DFT results

compound; symmetry; system; measured; functional; longitudinal wave velocity of the polycrystalline aggregate [km/s]; shear sound speed (polycrystalline) [km/s]; Debye temperature (elastic) [K]
half-Heusler SnAuSc; -; -; -; PBEsol; 4.303; 2.333; 276.4
ordered AlP0.5Sb0.5; P-4m2; under uniaxial strain of +1% in the [100] direction; -; PBEsol; 5.711; 3.207; 365.6
rock-salt indium(III) nitride; -; -; InN (wurtzite, P63mc): Debye temperature 660 K (calorimetric, calorimetry); PET-OMAD-S (machine-learned potential); 5.988; 3.424; 487.1
erlichmanite (osmium disulfide); -; -; -; PBEsol; 6.619; 3.939; 530.0
half-Heusler NiScSb; -; -; -; PET-OMAD-S (machine-learned potential); 5.310; 3.039; 381.2
cubic tin(II) telluride; -; -; longitudinal speed of sound 3.23 km/s (298 K), transverse speed of sound 1838 m/s, Debye temperature 175 K (cubic NaCl, calorimetric, 3-D Debye fit to heat capacity, 50 K to room temperature); PBEsol; 3.683; 2.177; 228.7
rock-salt scandium mononitride; Fm-3m; -; Debye temperature 721 K; CHGNet 0.3.0 (machine-learned potential); 7.845; 3.974; 586.5
NbTa2CN2; Amm2; -; -; PBEsol; 6.739; 3.827; 562.0
TiScN2; P4/mmm; -; -; PBEsol; 10.14; 6.224; 944.5
β-cobalt aluminide; -; -; Debye temperature 630 K (calorimetric, adiabatic low-temperature calorimetry); PBEsol; 7.520; 4.409; 649.6
ordered Nb0.5Ta0.5Mo; Fm-3m; -; -; PET-MAD-S 1.6 (machine-learned potential); 4.738; 2.527; 328.1
A15 V3Sb; Pm-3n; -; -; PBEsol; 6.261; 3.348; 456.8
L10 PdAg; -; -; -; PBEsol; 4.429; 2.106; 282.8
altaite (lead(II) telluride); -; -; longitudinal speed of sound 2900 m/s (NaCl type), transverse speed of sound 1600 m/s (NaCl type), Debye temperature 130 K (calorimetric); PBE; 3.024; 1.752; 176.5
AlCo2Ag; P4/mmm; -; -; PBEsol; 5.623; 2.853; 409.5
L12 Cu3Pd; Pm-3m; -; Cu3Pd (disordered fcc (A1), Fm-3m): Debye temperature 323 K (calorimetric); PET-OMAD-S (machine-learned potential); 4.866; 2.348; 341.2
ordered Cs0.5Rb0.5H; P4/mmm; -; -; LDA; 2.688; 1.592; 176.0
ReFeTi2; P4/mmm; -; -; PBEsol; 5.919; 3.140; 437.0
A15 V3Ge; Pm-3n; -; Debye temperature 430 K (calorimetric, T³ term of the low-temperature heat capacity); PET-OMAD-S (machine-learned potential); 6.103; 3.129; 443.8
HfTi3C4; Pm-3m; -; -; PBEsol; 8.341; 5.048; 757.2
Rh3AlBe2; P-3m1; -; -; PBEsol; 6.613; 3.678; 541.8
PbCuLi2; F-43m; using the Li2CuSn cell parameters; -; PET-OMat-S (machine-learned potential); 3.639; 1.942; 258.6
perovskite cesium cadmium fluoride; -; -; longitudinal speed of sound 4.226 km/s (perovskite (cubic), 298 K, Hill average from single-crystal constants, ultrasonic pulse), Debye temperature 284.2 K (perovskite (cubic), 298 K, from elastic constants, from room-temperature elastic constants, Hill average); PET-OMAD-S (machine-learned potential); 4.122; 2.137; 272.8
tungsten (W); -; -; longitudinal speed of sound 5.41 km/s (bulk (plate) velocity, drawn), transverse speed of sound 2870 m/s (bcc), Debye temperature 388 K (calorimetric); PET-OMAD-S (machine-learned potential); 4.829; 2.473; 329.4